ZrGeSi2O8 (C2/m), +1.6% biaxial strain in the (001) plane / r2SCAN / volume 10 Å³/atom
GeO6Si2 (C222), under 3 GPa pressure / PBEsol / theoretical smallest direct gap 4.574 eV
alpha-cristobalite-like carbon dioxide / PBEsol (remark: without LO-TO splitting) / highest zone-center phonon frequency 1242 cm-1; vs lab value: CO2 (alpha-CO2 (cubic), Pa-3): highest zone-centre phonon = 2344 cm⁻¹ (film, 65 K, infrared transmission spectroscopy)
magnesium zinc oxide Mg2ZnO3 (P-3m1), +1.2% equibiaxial strain in (0001) / rigid-ion Morse (force field) / energy relative to the unstrained cell 2.944 meV/atom / mean in-plane stress, positive in tension 4.112 GPa
magnesium cadmium zinc oxide Mg2CdZnO4 (P4/mmm), -2% equibiaxial strain in (110) / PBEsol / volume 10 Å³/atom
AgBiBr5Cs2I (I4mm), under 2 GPa pressure / PBEsol / hole mass (harmonic mean over directions) 0.291 m_e
Hf3Zr2N5 (C2/m), -1.6% uniaxial strain along [001] / optB88-vdW (remark: doubtful: it includes the strain energy of another functional's geometry) / energy relative to the unstrained cell 6.185 meV/atom
vanadium disulfide, sheet, in-plane strain: +3%, biaxial / r2SCAN (remark: without LO-TO splitting) / highest zone-center phonon frequency 420 cm-1